Calculated properties

* GeC7 [P-43m]: DFT (r2SCAN) shear modulus (Hill average) 329.9 GPa, Young's modulus (Hill average) 744.0 GPa, energy of mixing from Ge and C in the Fd-3m structure 703.6 meV/atom, Poisson's ratio (Hill average) 0.128, Vickers hardness (empirical estimate) 49.81 GPa, longitudinal speed of sound in a polycrystal 13.02 km/s
* Nb6SnPb [Pm-3]: MACE-MPA-0 (machine-learned potential) shear modulus (Hill average) 64.68 GPa, Young's modulus (Hill average) 167.3 GPa, highest zone-centre vibration of the computed cell 142.9 cm⁻¹, energy of mixing from Nb3Sn and Nb3Pb in the Pm-3n structure -3.740 meV/atom, Poisson's ratio (Hill average) 0.294, longitudinal speed of sound in a polycrystal 4.810 km/s
* Hg3Zn3Se5Te [P3m1]: DFT (PBEsol) shear modulus (Hill average) 17.17 GPa, Young's modulus (Hill average) 46.51 GPa, elastic constant C11 72.56 GPa, elastic constant C12 41.37 GPa, elastic constant C13 38.36 GPa
* Fe2GaN3 [Imm2]: PET-OMat-S (machine-learned potential) shear modulus (Hill average) 62.81 GPa, Young's modulus (Hill average) 168.8 GPa, Poisson's ratio (Hill average) 0.344, longitudinal speed of sound in a polycrystal 6.651 km/s, transverse speed of sound in a polycrystal 3.245 km/s, elastic Debye temperature 497.7 K
* Mg3Pr [Fm-3m]: MACE-MPA-0 (machine-learned potential) (remark: not the ground state) shear modulus (Hill average) 26.24 GPa, Young's modulus (Hill average) 64.17 GPa, elastic constant C11 61.22 GPa, elastic constant C12 27.21 GPa, elastic constant C44 35.10 GPa, Poisson's ratio (Hill average) 0.223
* NiPd3Ge2Si2 [Pm]: PET-OMat-S (machine-learned potential) shear modulus (Hill average) 46.97 GPa, Young's modulus (Hill average) 126.3 GPa, highest zone-centre vibration of the computed cell 355.6 cm⁻¹, energy of mixing from Ni2GeSi and Pd2GeSi in the Pmc21 structure 21.54 meV/atom
* InGaAl2P4 [R3m]: GFN1-xTB (tight binding) shear modulus (Hill average) 33.10 GPa, Young's modulus (Hill average) 85.81 GPa, elastic constant C11 118.3 GPa, elastic constant C12 48.58 GPa, elastic constant C13 41.00 GPa, elastic constant C33 134.4 GPa
* zinc-blende GaSb [F-43m]: DFT (r2SCAN) shear modulus (Hill average) 29.91 GPa, Young's modulus (Hill average) 74.84 GPa, elastic constant C11 76.48 GPa, elastic constant C12 36.95 GPa, elastic constant C44 39.49 GPa, Poisson's ratio (Hill average) 0.251; vs measured: shear modulus 34.2 GPa (isotropic average of measured elastic constants), Young's modulus 88 GPa (zincblende, isotropic polycrystal average), C11 88.5 GPa (single crystal, 298 K, adiabatic), C12 40.2 GPa (300 K), C44 43.2 GPa (ZnS type, single crystal, adiabatic), Poisson's ratio 0.248 (isotropic average of measured elastic constants)
* FePd [P-6m2]: MEAM (force field) shear modulus (Hill average) 44.55 GPa, Young's modulus (Hill average) 123.0 GPa, elastic constant C11 280.8 GPa, elastic constant C12 162.0 GPa, elastic constant C13 125.0 GPa, elastic constant C33 201.4 GPa
* TaWMo2 [Cmm2]: EAM (force field) shear modulus (Hill average) 113.7 GPa, Young's modulus (Hill average) 297.4 GPa
* CsSbO3 [Pm-3m]: MACE-MPA-0 (machine-learned potential) shear modulus (Hill average) 71.45 GPa, Young's modulus (Hill average) 170.8 GPa, elastic constant C11 174.2 GPa, elastic constant C12 52.93 GPa, elastic constant C44 79.74 GPa, Poisson's ratio (Hill average) 0.195
* Bi2TeSe [P3m1]: PBE+D3(BJ) shear modulus (Hill average) 24.61 GPa, Young's modulus (Hill average) 61.75 GPa, elastic constant C11 82.18 GPa, elastic constant C12 22.63 GPa, elastic constant C13 30.29 GPa
* Ga3Sc2AlN6 [P31m]: MACE-MPA-0 (machine-learned potential) shear modulus (Hill average) 67.51 GPa, Young's modulus (Hill average) 175.2 GPa, elastic constant C11 244.8 GPa, elastic constant C12 111.9 GPa, elastic constant C13 86.37 GPa, elastic constant C33 241.2 GPa
* NaLi3Sb2Nb2O12 [R3]: MACE-MPA-0 (machine-learned potential) shear modulus (Hill average) 85.33 GPa, Young's modulus (Hill average) 208.1 GPa, elastic constant C11 228.7 GPa, elastic constant C12 51.43 GPa, elastic constant C13 81.17 GPa, elastic constant C33 229.0 GPa
* AgLiSe [F-43m]: DFT (PBE) shear modulus (Hill average) 16.67 GPa, Young's modulus (Hill average) 44.64 GPa, elastic constant C11 64.25 GPa, elastic constant C12 37.10 GPa, elastic constant C44 19.13 GPa
* IrPdGe2 [Pmc21]: PET-OMat-S (machine-learned potential) shear modulus (Hill average) 61.31 GPa, Young's modulus (Hill average) 161.5 GPa, Poisson's ratio (Hill average) 0.317, longitudinal speed of sound in a polycrystal 4.495 km/s, transverse speed of sound in a polycrystal 2.327 km/s, elastic Debye temperature 306.0 K
* CoAg3 [Pm-3m]: EAM (force field) (remark: not the ground state) shear modulus (Hill average) 46.58 GPa, Young's modulus (Hill average) 124.4 GPa, highest zone-centre vibration of the computed cell 200.4 cm⁻¹, energy of mixing from Ag and Co in the Fm-3m structure 133.6 meV/atom, Poisson's ratio (Hill average) 0.336, longitudinal speed of sound in a polycrystal 4.304 km/s
* KNaI2 [R-3m]: PET-OMat-S (machine-learned potential) shear modulus (Hill average) 6.64 GPa, Young's modulus (Hill average) 16.99 GPa, elastic constant C11 20.28 GPa, elastic constant C12 8.05 GPa, elastic constant C13 9.48 GPa, elastic constant C33 20.96 GPa
* RuNi7Si4 [C2/m]: PET-OMat-S (machine-learned potential) shear modulus (Hill average) 73.00 GPa, Young's modulus (Hill average) 195.9 GPa, Poisson's ratio (Hill average) 0.342, longitudinal speed of sound in a polycrystal 6.299 km/s, transverse speed of sound in a polycrystal 3.089 km/s, elastic Debye temperature 460.4 K
* ScInO3 [C2/m]: MACE-MPA-0 (machine-learned potential) shear modulus (Hill average) 46.94 GPa, Young's modulus (Hill average) 126.0 GPa, highest zone-centre vibration of the computed cell 619.5 cm⁻¹, Poisson's ratio (Hill average) 0.342, longitudinal speed of sound in a polycrystal 6.065 km/s, transverse speed of sound in a polycrystal 2.973 km/s
* Ba3Sr3Pb2O2 [P-4m2]: DFT (PBE) (remark: doubtful) shear modulus (Hill average) 27.31 GPa, Young's modulus (Hill average) 65.90 GPa, elastic constant C11 69.17 GPa, elastic constant C12 21.65 GPa, elastic constant C13 21.39 GPa, elastic constant C33 69.43 GPa
* CaMgGe [F-43m]: PET-OMat-S (machine-learned potential) shear modulus (Hill average) 24.68 GPa, Young's modulus (Hill average) 60.17 GPa, elastic constant C11 82.72 GPa, elastic constant C12 12.13 GPa, elastic constant C44 19.37 GPa, Poisson's ratio (Hill average) 0.219
* SnSi2Ge3 [I-4m2]: DFT (PBEsol) shear modulus (Hill average) 45.98 GPa, Young's modulus (Hill average) 113.4 GPa, elastic constant C11 139.8 GPa, elastic constant C12 23.95 GPa, elastic constant C13 47.97 GPa
* KAuCl4 [I4/mcm]: DFT (LDA) shear modulus (Hill average) 2.86 GPa, Young's modulus (Hill average) 8.23 GPa, elastic constant C11 28.74 GPa, elastic constant C12 18.09 GPa, elastic constant C13 19.06 GPa
* In8SeS7 [Cm]: PET-MAD-S 1.6 (machine-learned potential) shear modulus (Hill average) 20.38 GPa, Young's modulus (Hill average) 50.20 GPa, highest zone-centre vibration of the computed cell 334.0 cm⁻¹, energy of mixing from InS and InSe in the Pnnm structure 2.397 meV/atom, Poisson's ratio (Hill average) 0.232, longitudinal speed of sound in a polycrystal 3.396 km/s
* SnPb2GeSe4 [P4/mmm]: MACE-MPA-0 (machine-learned potential) shear modulus (Hill average) 22.56 GPa, Young's modulus (Hill average) 58.46 GPa, highest zone-centre vibration of the computed cell 106.1 cm⁻¹, Poisson's ratio (Hill average) 0.295, longitudinal speed of sound in a polycrystal 3.369 km/s, transverse speed of sound in a polycrystal 1.815 km/s
* IrRu3Rh6Ni2Al12 [Fmm2]: SevenNet-l3i5 (machine-learned potential) shear modulus (Hill average) 61.83 GPa, Young's modulus (Hill average) 168.3 GPa, highest zone-centre vibration of the computed cell 348.3 cm⁻¹, energy of mixing from Ru2Rh3NiAl6 and Ir2Rh3NiAl6 in the Pmmm structure -4.231 meV/atom, Poisson's ratio (Hill average) 0.361, longitudinal speed of sound in a polycrystal 5.934 km/s
* KSi3P3 [Pnma]: PET-OMAD-S (machine-learned potential) shear modulus (Hill average) 18.58 GPa, Young's modulus (Hill average) 44.73 GPa, highest zone-centre vibration of the computed cell 502.6 cm⁻¹, Poisson's ratio (Hill average) 0.203, longitudinal speed of sound in a polycrystal 4.675 km/s, transverse speed of sound in a polycrystal 2.853 km/s
* CdHgTe2 [Cm]: Stillinger-Weber (force field) shear modulus (Hill average) 17.04 GPa, Young's modulus (Hill average) 45.09 GPa, Poisson's ratio (Hill average) 0.323, longitudinal speed of sound in a polycrystal 3.058 km/s, transverse speed of sound in a polycrystal 1.563 km/s, elastic Debye temperature 161.2 K
* CoCuAl3 [P3m1]: EAM (force field) shear modulus (Hill average) 15.83 GPa, Young's modulus (Hill average) 44.83 GPa, elastic constant C11 113.2 GPa, elastic constant C12 97.03 GPa, elastic constant C13 64.70 GPa, elastic constant C33 127.8 GPa
* AlGa5PAs2Sb3 [Pm]: PET-OMat-S (machine-learned potential) shear modulus (Hill average) 33.54 GPa, Young's modulus (Hill average) 83.00 GPa, highest zone-centre vibration of the computed cell 337.4 cm⁻¹, energy of mixing from Ga6PAs2Sb3 and Al6PAs2Sb3 in the Pm structure 8.441 meV/atom, Poisson's ratio (Hill average) 0.237, Vickers hardness (empirical estimate) 5.064 GPa
* SnPtS2Se2 [Imm2]: DFT (PBE) shear modulus (Hill average) 24.06 GPa, Young's modulus (Hill average) 59.62 GPa, Poisson's ratio (Hill average) 0.239